First-principles data

## tetragonal La₅Rh₃ in P4/ncc, No. 130
r2SCAN meta-GGA results
volume: 27.1 Å³/atom

## Be2SiC2 in Ibca
r²SCAN+rVV10 results
volume: 8.3 Å³/atom

## Pb2P3O10 in Cm
r²SCAN+rVV10 results
volume: 13.0 Å³/atom

## CuO in P42/mmc
r²SCAN+U results
volume: 10.8 Å³/atom
observed: CuO (C2/c): volume 10.13 Å³/atom (diffraction)